| Compound | Space group | Case | Theory | Remark | Result | experimental value |
|---|---|---|---|---|---|---|
| ZnBaGe | P6₃/mmc | biaxially strained by +2.4% in the (0001) plane | GGA-PBEsol | - | mean atomic volume 27.4 A^3/atom | unstrained ZnBaGe (P63/mmc): volume = 27.68 Å³/atom (diffraction) |
| Ti₂LaSrO₆ | I4̄2m | - | PBEsol+DMFT | - | calculated VBM–CBM gap 0.00 eV | - |
| Co₂ZrSc | Cmmm | - | GGA-PBEsol | doubtful: two programs disagree under PBEsol | magnetic moment 0.24 μB per atom | - |
| TaP | Pnma | - | AM05 | - | N(E) within ~0.2 eV of EF 0.302 states/eV per atom | - |
| PbLiNaGeS₄ | I4̄ | - | r²SCAN | - | harmonic average of the effective mass of holes over crystal directions 0.816 mₑ; highest phonon frequency at q = 0 for the cell used in the calculation 398.3 cm⁻¹ | - |
| ScAuS2 | P3m1 | - | PET-MAD-S 1.6 (machine-learned potential) | - | lowest zone-centre optic mode frequency (negative when imaginary) -68.08 cm⁻¹ | - |
| Mg₃BN₃ | P6₃/m | - | r²SCAN | - | harmonic average of the effective mass of holes over crystal directions 1.912 mₑ; total-energy difference E − E_P4/mmm -25.36 meV per atom | - |
| orthorhombic tridymite (SiO2) | C2221 | +1.6% uniaxial strain along [100] | GGA-PBEsol | without LO-TO splitting | highest phonon wavenumber at q = 0 (without LO–TO splitting) 1235 cm⁻¹ | unstrained SiO2 (P42/mnm): highest zone-centre phonon = 966.2 cm⁻¹ (Raman) |
| Ga₃InP₂Sb₂ | P4̄m2 | biaxially strained by -3% in the (001) plane | r2SCANh | - | calculated Eg^dir 0.886 eV | - |
| RhPbCl₆ | R3̄m | - | GGA-PBEsol | doubtful | D_calc 3.408 g/cm³; unit-cell edge length a 11.30 Å; average distance from the Pb site to its 12 nearest neighbors 3.526 Å | - |
| SnW₂S₃Se₃ | Cm | biaxially strained by -1.6% in the (001) plane | PET-OMat-S+D3(BJ) (machine-learned potential) | without LO-TO splitting | highest phonon wavenumber at q = 0 (without LO–TO splitting) 356 cm⁻¹ | - |
| AlGa₂BAs₄ | P4̄2m | - | HSE | - | calculated Eg^dir 1.694 eV | - |
| GaLiSe₂ | P4̄m2 | - | GGA-PBEsol | - | single-crystal elastic constant C33 55.01 GPa; single-crystal elastic constant C44 15.93 GPa; polycrystalline Poisson's ratio ν (Hill average) 0.319; longitudinal sound speed in the polycrystalline material 3.864 km s⁻¹; polycrystalline shear wave velocity 1.991 km s⁻¹; θD from the mean sound velocity 234.4 K | - |
| Li2O | P42/mnm | -0.75% uniaxial strain along [100] | GGA-PBEsol | - | ΔE vs. the undeformed cell 0.017 meV per atom; uniaxial stress σ (positive in tension) -0.074 GPa | - |
| ZrSrAsPO₈ | Cm | - | r²SCAN | - | direction-averaged optical dielectric constant 3.013; orientationally averaged refractive index in the long-wavelength limit 1.736 | - |
| Co₃Si | Pm3̄m | biaxially strained by +0.75% in the (111) plane | r²SCAN | - | mean atomic volume 11.0 A^3/atom | - |
| GaIn₂Ir₃Fe₃Ti₃ | Imm2 | - | r2SCAN+rVV10 | - | enthalpy of formation -0.42 eV per atom | - |
| Y2ScZrP4 | P2/m | - | PET-OMAD-S (machine-learned potential) | without LO-TO splitting | highest phonon wavenumber at q = 0 (without LO–TO splitting) 348 cm⁻¹ | - |
| In₂PdIrMg₄ | P6̄m2 | - | GGA-PBEsol | - | bulk elastic modulus 84 GPa | - |
| Pb₄AsI₅ | C2/m | - | rev-vdW-DF2 | - | harmonic average of the effective mass of holes over crystal directions 0.208 mₑ | - |
| Cd₆TeS₄Se | Cm | - | B1WC | - | calculated Eg^dir 1.740 eV | - |
| SrMgNF | R3m | - | MS0 | - | enthalpy of formation -1.71 eV per atom | - |
| TlAgI₄ | I4̄ | at a pressure of 3 GPa | r2SCAN+D3(BJ)-ATM | - | lowest zone-centre optic mode frequency (negative when imaginary) 32.14 cm⁻¹ | - |
| Cu₂NiLa | R3̄m | - | r²SCAN | - | basal-plane ρλ 9.450 10⁻¹⁶ Ω m²; out-of-plane (c-axis) ρλ product 18.11 10⁻¹⁶ Ω m² | - |
| ZnMg₃O₂S₂ | C2 | - | HISS | - | Hill-averaged shear modulus GH 34.05 GPa; aggregate Young's modulus Y (VRH) 91.21 GPa; highest phonon frequency at q = 0 for the cell used in the calculation 521.0 cm⁻¹; mixing energy relative to Zn₂OS and Mg₂OS in the I4̄2d structure -2.541 meV per atom; polycrystalline Poisson's ratio ν (Hill average) 0.340; longitudinal sound speed in the polycrystalline material 6.777 km s⁻¹ | - |
| CdTiTeO6 | P312 | - | SevenNet-0 (machine-learned potential) | - | enthalpy of formation -1.77 eV per atom | - |
| AuAsTe₄ | C2/m | at a pressure of 6 GPa | optB88-vdW | - | N(E) within ~0.2 eV of EF 0.462 states/eV per atom | - |
| ordered Sn₀.₅Si₀.₅Pb | R3m | - | SCAN+rVV10 | - | calculated VBM–CBM gap 0.00 eV | - |
| NiHfZrSi₃ | Amm2 | - | r2SCAN+rVV10 | - | N(E) within ~0.2 eV of EF 0.545 states/eV per atom | - |
| pilsenite (Bi₄Te₃) | R3̄m | at a pressure of 1.5 GPa | LDA | - | lowest zone-centre optic mode frequency (negative when imaginary) 35.33 cm⁻¹ | - |
| Ga2NP | P-4m2 | - | r²SCAN | - | lowest zone-centre optic mode frequency (negative when imaginary) 92.65 cm⁻¹ | - |
| GeSi4C5 | Imm2 | - | PET-OMat-S (machine-learned potential) | - | mean atomic volume 10.8 A^3/atom | - |